Simulation summary

Co₂Si₂Zr (space group I4/mmm) by r2SCAN meta-GGA -> volume per atom 13.3 A^3/atom
AuCu₂In₃Ni₃Pd₃ (space group P-1) by r2SCAN meta-GGA -> volume per atom 14.6 A^3/atom
CaSnO3 (space group Pnma) by r2SCAN meta-GGA -> volume per atom 12.4 A^3/atom [experiment: volume = 12.42 Å³/atom (diffraction)]
AlAs₂B (space group P-4m2), under biaxial strain of -2% in the (100) plane by r2SCAN meta-GGA -> volume per atom 17.5 A^3/atom
CaHfN₂ (space group R-3m) by r2SCAN meta-GGA -> volume per atom 13.0 A^3/atom
MgP₂Sn (space group I-42d), under uniaxial strain of +2.4% in the [110] direction by SevenNet-l3i5 (machine-learned potential) -> volume per atom 25.7 A^3/atom
InScYZn (space group F-43m) by TPSS -> volume per atom 22.3 A^3/atom
AgPt₂Ru (space group P4/mmm) by DFT (PBEsol) -> volume per atom 15.0 A^3/atom
Ba₂CaNa₃P₂Sb (space group Amm2) by r2SCAN meta-GGA -> volume per atom 28.5 A^3/atom
KMg₂P₂Rb (space group P4mm) by PET-OMat-S (machine-learned potential) -> volume per atom 26.5 A^3/atom
Ag2CuSbSe4 (space group I-4) by GAM -> volume per atom 28.6 A^3/atom
Br₅CrLi₂O (space group Cm) by PET-OMat-S (machine-learned potential) -> volume per atom 28.8 A^3/atom
Ti4Co2AlGa5 (space group I4mm) by r2SCAN meta-GGA -> volume per atom 14.2 A^3/atom
AuLaZn₂ (space group R3m) by vdW-DF-C09 -> volume per atom 20.7 A^3/atom
AlO₆RuSr₂ (space group Fm-3m) by HSE06 hybrid DFT (remark: not the ground state) -> volume per atom 11.3 A^3/atom
BiSbSnTe₄ (space group R3m) by optPBE-vdW -> volume per atom 35.0 A^3/atom
Ti2Pt2Cu2InAl (space group P-4m2) by rMS-RPBEl -> volume per atom 15.1 A^3/atom
Mo₇Ti (space group P4/mmm), under biaxial strain of -3% in the (001) plane by EAM (force field) -> volume per atom 15.3 A^3/atom
AlGaNP (space group P3m1) by HSE06 hybrid DFT -> volume per atom 15.2 A^3/atom
CsO₂Y (space group R-3m) by SG4 -> volume per atom 18.0 A^3/atom
Br₅ClIn₂Mg₂ (space group I4/mmm) by r2SCAN meta-GGA -> volume per atom 28.7 A^3/atom
K₃SSc₃Se₂Te₃ (space group Cm) by TM -> volume per atom 28.0 A^3/atom
Cl3F (space group Cmc21) by rVV10 -> volume per atom 23.3 A^3/atom
MgCu2SiSe4 (space group Pmn21), +1.2% uniaxial strain along [010] by MACE-MPA-0 (machine-learned potential) -> volume per atom 22.7 A^3/atom [experiment: unstrained MgCu2SiSe4 (Pmn21): volume = 21.98 Å³/atom (293 K, diffraction)]